Calculated properties

Within r2SCAN meta-GGA, NbPt in P4/mmm is found to have a lattice constant a of 2.804 Å and a lattice constant c of 4.111 Å. Within DFT (PBEsol), Au on the Cu site (next to 2 Cu, 6 Ni and 4 Sn) in Ni3Cu3Sn2 in Pmmm (1 in 12) is found to have a lattice constant a of 3.768 Å, a lattice constant b of 3.800 Å, a lattice constant c of 7.391 Å, a mean distance from the doped site to its 12 nearest neighbours of 2.710 Å and a change in volume per atom of 1.571 %. Pb substituting for In in InAu5Sb2 in P21/m (1 in 4) was studied in r2SCAN meta-GGA, where its lattice constant a equals 4.888 Å, its lattice constant b equals 12.21 Å, its lattice constant c equals 6.051 Å, its mean distance from the doped site to its 3 nearest neighbours equals 3.117 Å and its change in volume per atom equals 1.418 %. Experimentally, RbAuTe (P63/mmc) has a = 4.681, c = 10.375 Å (diffraction). RbAuTe in P63/mmc was studied in r2SCAN meta-GGA, where its lattice constant a equals 4.734 Å and its lattice constant c equals 10.47 Å. Within HSE06 hybrid DFT, Sn on the Ge site in Ba2GeP2 in P21/c (1 in 8) is found to have a lattice constant a of 8.631 Å, a lattice constant b of 9.590 Å, a lattice constant c of 7.554 Å, a mean distance from the doped site to its 3 nearest neighbours of 2.517 Å and a change in volume per atom of 0.959 %. Within r2SCAN meta-GGA, Sc3VRu4 in R-3m is found to have a lattice constant a of 4.436 Å and a lattice constant c of 21.74 Å. Within r2SCAN meta-GGA, CaLa2Se4 in P2/m is found to have a lattice constant a of 7.212 Å, a lattice constant b of 4.373 Å and a lattice constant c of 7.482 Å. Sr substituting for Ba in Ba2BiTaO6 in R-3 (1 in 8) was studied in r2SCAN meta-GGA, where its lattice constant a equals 6.101 Å, its lattice constant c equals 14.64 Å, its mean distance from the doped site to its 3 nearest neighbours equals 2.546 Å and its change in volume per atom equals -0.271 %. Sn substituting for Sb in Sr4Bi2Sb in I-42d (1 in 4) was studied in r2SCAN meta-GGA, where its lattice constant a equals 10.15 Å, its lattice constant c equals 10.10 Å, its mean distance from the doped site to its 8 nearest neighbours equals 3.616 Å and its change in volume per atom equals 0.597 %. Within DFT (PBEsol), Sn on the Pb site (next to 2 Se and 4 Te) in Pb4Cd3SeTe6 in C2/m (8.33% Sn) is found to have a lattice constant a of 14.48 Å, a lattice constant b of 4.394 Å, a lattice constant c of 13.15 Å, a mean distance from the doped site to its 6 nearest neighbours of 3.096 Å and a change in volume per atom of -0.133 %. Co3Ge2 in C2/m was studied in r2SCAN meta-GGA, where its lattice constant a equals 6.678 Å, its lattice constant b equals 3.857 Å, its lattice constant c equals 4.847 Å, its density equals 8.567 g/cm³, its mean distance to the nearest neighbour equals 2.327 Å and its mean distance from Ge to its 8 nearest neighbours equals 2.381 Å. Within DFT (PBEsol), Ca3Mg8La in R3m is found to have a lattice constant a of 6.157 Å and a lattice constant c of 30.22 Å. Within r2SCAN meta-GGA, In on the Ga site in LaCo3Ga2 in P6/mmm (1 in 12) is found to have a lattice constant a of 8.998 Å, a lattice constant c of 4.046 Å, a mean distance from the doped site to its 6 nearest neighbours of 2.625 Å and a change in volume per atom of 1.615 %. Within r2SCAN meta-GGA, NbRuNiAl in I-4m2 is found to have a lattice constant a of 4.020 Å, a lattice constant c of 6.930 Å, a density of 8.294 g/cm³, a mean distance to the nearest neighbour of 2.654 Å and a shortest distance between two atoms of 2.654 Å. Mg on the Sc site in ScCu2O4 in C2/c (1 in 4) was studied in r2SCAN meta-GGA, where its lattice constant a equals 7.741 Å, its lattice constant b equals 9.349 Å, its lattice constant c equals 5.443 Å, its mean distance from the doped site to its 8 nearest neighbours equals 2.272 Å and its change in volume per atom equals -0.558 %. Ge on the Si site in Au4Si in C2221 (1 in 6) was studied in r2SCAN meta-GGA, where its lattice constant a equals 6.027 Å, its lattice constant b equals 7.812 Å, its lattice constant c equals 7.860 Å, its mean distance from the doped site to its 8 nearest neighbours equals 2.615 Å and its change in volume per atom equals 0.932 %. Ga5Al3N4P4 in Pm was studied in r2SCAN meta-GGA, where its lattice constant a equals 6.072 Å, its lattice constant b equals 3.498 Å and its lattice constant c equals 11.53 Å. Br substituting for S in RbAuZnS2 in C2/m (1 in 12) was studied in r2SCAN meta-GGA, where its lattice constant a equals 6.049 Å, its lattice constant b equals 13.21 Å, its lattice constant c equals 6.536 Å and its change in volume per atom equals 3.369 %. Ge on the O site (next to 3 Nb) in ζ-Nb2O5 (1 in 20) was studied in HSE06 hybrid DFT, where its lattice constant a equals 12.84 Å, its lattice constant b equals 5.079 Å, its lattice constant c equals 5.646 Å, its mean distance from the doped site to its 3 nearest neighbours equals 2.297 Å and its change in volume per atom equals 6.144 %. Within r2SCAN meta-GGA, Li substituting for Co (6-fold site) in Ti4Co7Ge6 in Im-3m (1 in 14) is found to have a lattice constant a of 7.629 Å, a mean distance from the doped site to its 6 nearest neighbours of 2.449 Å and a change in volume per atom of 1.445 %. In the lab, Ba3CaRu2O9 (P63/mmc) shows a = 5.891, c = 14.571 Å (diffraction). Ba3CaRu2O9 in P63/mmc was studied in r2SCAN meta-GGA (remark: not the ground state), where its lattice constant a equals 5.913 Å. Zn substituting for Al (4-fold site) in Al4TiO8 in C2/m (1 in 12) was studied in r2SCAN meta-GGA, where its lattice constant a equals 11.80 Å, its lattice constant b equals 2.943 Å, its lattice constant c equals 9.295 Å, its mean distance from the doped site to its 4 nearest neighbours equals 1.911 Å and its change in volume per atom equals 1.312 %. Within r2SCAN meta-GGA, Y on the Ca site in Sr2CaCu2 in P4/mbm (1 in 6) is found to have a lattice constant a of 8.047 Å, a lattice constant c of 4.595 Å, a mean distance from the doped site to its 4 nearest neighbours of 3.155 Å and a change in volume per atom of -0.891 %. Nb4Sn8S12Se11Cl in P3m1 was studied in r2SCAN+D3(BJ), where its lattice constant a equals 7.300 Å and its lattice constant c equals 18.22 Å.